Simulation summary

When BaGeAs (P-6m2) is calculated with r²SCAN+SOC, the density of states within about 0.2 eV of the Fermi level is 0.408 states/eV per atom and the mean Fermi velocity is 7.023 10⁵ m/s.

We ran GGA-PBEsol on the (100) surface plane of Cu2ErSi2 (I4/mmm, tetragonal) (7.8 Å thick film) and found that its surface energy is 1.68 J/m².

When the (010) surface plane of Co3WTi2Ge3 (Amm2, orthorhombic) (5.2 Å thick film) is calculated with r²SCAN, the net moment is 0.57 μB per atom.

We ran r²SCAN on Nb substituting for V in Ag2VAsO6 (P-1) (1 in 4) and found that its lattice constant a is 6.379 Å, its lattice constant b is 6.495 Å, its lattice constant c is 7.192 Å, its mean distance from the doped site to its 4 nearest neighbours is 1.921 Å and its change in volume per atom is 2.423 %.

We ran HSE06+D3 on Pt3SnS2Se6 (Pm, monoclinic) and found that its lattice constant a is 8.435 Å, its lattice constant b is 3.680 Å, its lattice constant c is 8.673 Å, its density is 7.699 g/cm³, its mean distance to the nearest neighbour is 2.464 Å and its β of the conventional cell is 95.81 °.

We ran GGA-PBEsol on PtAgRbF6 (P312, trigonal) and found that its calculated widest gap near the Fermi level is 2.272 eV and its calculated gap between filled and empty levels is 2.272 eV.

When Rh2NdGe2 (I4/mmm, tetragonal) is calculated with GGA-PBEsol, the volume is 17.7 Å³ per atom. In the lab, Rh2NdGe2 (I4/mmm) shows a volume of 17.87 Å³/atom (diffraction).

When the (110) surface plane of WTa3HfC5 (I4mm, tetragonal) (8.9 Å thick film) is calculated with r²SCAN, the mean distance to the nearest neighbour is 2.131 Å, the distance between the film's outermost nuclei is 6.870 Å and the shortest distance between two atoms is 1.969 Å.

When the Sb_Te defect (next to 1 Cd and 3 Zn) in ordered Mg0.25Cd0.5Zn0.25Te (R3m, rhombohedral) (1 in every 16 substituted) is calculated with GGA-PBEsol, the substitution energy is 1.50 eV.

We ran DFT-LDA on In2CuNi2 (P3m1, trigonal) (remark: doubtful: it includes the strain energy of another functional's geometry) and found that its energy of formation is -0.05 eV per atom.

When the V_Li[0] defect in ordered KNa0.5Li0.5Te (P-4m2, tetragonal) (simulation box of 48 atoms) is calculated with r²SCAN, the mean outward shift of the defect site's first shell of neighbours is 0.261 Å and the largest shift of a host atom is 0.261 Å.

When the v_Nb[0] defect (site 2 of 3) in V2Nb3TaC3 (P3m1, trigonal) (simulation box of 36 atoms) is calculated with r²SCAN+rVV10+SOC, the density of states within about 0.4 eV of the Fermi level is 0.482 states/eV per atom.

We ran PBEsol+SOC on the Bi_Mo defect in epsilon-molybdenum trioxide (25% Bi-doped) and found that its net spin moment of the cell is 1 μB and its largest orbital moment on one atom, in size is 0.007 μB.

When As substituting for Si (11-fold site) in Ni2Si (P-62m) (1 in 9) is calculated with GGA-PBEsol (remark: doubtful: the average over energy may be far from the value at the Fermi level itself, and can even change the other way), the density of states within about 0.4 eV of the Fermi level is 0.357 states/eV per atom.

When the (10-10) surface plane of Al3Au2IrHf3 (P-62m, hexagonal) (5.8 Å thick film) is calculated with HSE, the calculated band gap is 0.00 eV.

When the (10-11) surface of Nb10Ge7 (P-31m) (8.4 Å film) is calculated with r²SCAN+rVV10, the work function is 3.94 eV.

When the Pb_Tl defect in CdTlRbSe2 (C2/m, monoclinic) (25% Pb-doped) is calculated with r²SCAN+rVV10, the calculated widest gap near the Fermi level is 1.234 eV and the calculated gap between filled and empty levels is 0.000 eV.

We ran HSE on the (11-20) surface plane of ordered InP0.25Sb0.75 (R3m, rhombohedral) (4.5 Å thick film) and found that its calculated smallest direct gap is 2.018 eV.

When the V_C[0] defect (site 8 of 8) in Ta3Si5C8 (Pm, monoclinic) (simulation box of 32 atoms) is calculated with GGA-PBEsol, the density of states within about 0.4 eV of the Fermi level is 0.363 states/eV per atom.

When the (010) surface of InGa2As2Sb (Cm) (4.2 Å film) is calculated with WC, the electron affinity is 3.56 eV.

When the (110) surface plane of Pt3RhNb4 (P4/mmm, tetragonal) (9.9 Å thick film) is calculated with HSE (remark: doubtful: it includes the strain energy of another functional's geometry), the surface energy is 2.66 J/m².

We ran r²SCAN on Pd2Ba3Ge4 (C2/m, monoclinic) and found that its volume is 27.2 Å³ per atom.

We ran r²SCAN on Mo-site vanadium in ordered W0.8Mo0.2 (I4/m, tetragonal) (1 in every 5 substituted) and found that its density of states within about 0.4 eV of the Fermi level is 0.453 states/eV per atom.

When ordered In0.25Ga0.75P0.5As0.5 (R3m, rhombohedral) is calculated with r²SCAN, the lattice constant a is 4.002 Å and the lattice constant c is 78.99 Å.